Simulation summary

DFT (PBE) predicts that the (110) facet of cubic diamond (carbon) (8.8 Å film, hydrogen-capped) has an E_vac − E_CBM of 1.01 eV. PBE+D3(BJ) gives the neutral point defect V_{Sn} (site 1 of 2) in a sheet of Sn₃PbO₄ (32-atom cell) (remark: doubtful) an E_vac − E_CBM of 4.84 eV. PBE+D3(BJ) predicts that a two-dimensional (2D) nanosheet of MoSSe [P3̄m1, #164] (2 layers) has an E_vac − E_CBM of 3.68 eV. In the lab, SiO2 (amorphous) shows an electron affinity of 0.9 eV (298 K). DFT (PBEsol) predicts that the (001) surface of keatite (SiO2) [P43212] (4.6 Å film) has an E_vac − E_CBM of 4.91 eV. Experimentally, Ga2O3 (C2/m) has an electron affinity of 4 eV (approximate). DFT (PBE) predicts that the (0001) facet of corundum-type gallia (9.1 Å film) has an E_vac − E_CBM of 4.19 eV. Experimentally, SnS (Pnma) has an electron affinity of 3.65 eV (single crystal, 300 K, XPS and IPES). DFT (r2SCAN) predicts that the (010) surface of SnS [Pnma] (4.0 Å film) has an E_vac − E_CBM of 3.84 eV. DFT (PBE) predicts that the (112̄0) facet of ordered Mg₀.₅Hg₀.₂₅Zn₀.₂₅Te [R3m, #160] (9.1 Å film) has an E_vac − E_CBM of 3.87 eV. HSE06@PBE gives the (100) facet of GaAl₂N₂As [P2₁, #4] (10.3 Å film) an E_vac − E_CBM of 3.61 eV. Experimentally, the (110) surface of GaP (F-43m) has an electron affinity of 3.45 eV (single crystal, (110) face, cleaved surface, approximate preliminary value, photoemission). DFT (PBE) gives the (110) facet of gallium(III) phosphide (3.9 Å film) an E_vac − E_CBM of 3.71 eV. DFT (PBE) predicts that the (11-20) surface of SiGe [R3m] (13.9 Å film, hydrogen-capped) has an E_vac − E_CBM of 3.67 eV. optB86b-vdW predicts that a sheet of InTe [P-6m2] (2 layers) has an E_vac − E_CBM of 4.23 eV. DFT (PBE) predicts that the (11-20) surface of CdZnNF [P3m1] (6.8 Å film) has an E_vac − E_CBM of 4.72 eV. r2SCAN+D3(BJ) predicts that the (110) surface of BSb [F-43m] (3.7 Å film) has an E_vac − E_CBM of 4.07 eV. DFT (PBEsol) predicts that a two-dimensional (2D) nanosheet of ordered AlSe₀.₅S₀.₅ has an E_vac − E_CBM of 4.07 eV. Experimentally, CdTe (F-43m) has an electron affinity of 4.28 eV. PBE+D3 predicts that the (101̄0) facet of cinnabar cadmium telluride (17.0 Å film) has an E_vac − E_CBM of 3.86 eV. PBE+D3(BJ) gives a two-dimensional (2D) nanosheet of MgBrI [P3m1, #156] (1 layer) (remark: doubtful) an E_vac − E_CBM of 2.60 eV.